DFT results

CeNi9Si4 (I4/mcm), compare: elements
functional: RPBE
DFT-RPBE band gap energy E_g: 0.00 eV
measured: band gap 0 eV (a metal, no gap)

CaUH5 (P4/mmm)
functional: r2SCAN meta-GGA
crystal density: 6.28 g/cm3
energy above the convex hull of competing phases: 30 meV per atom
energy of cohesion: 3.28 eV atom⁻¹
density of states at the Fermi energy: 0.28 per eV per atom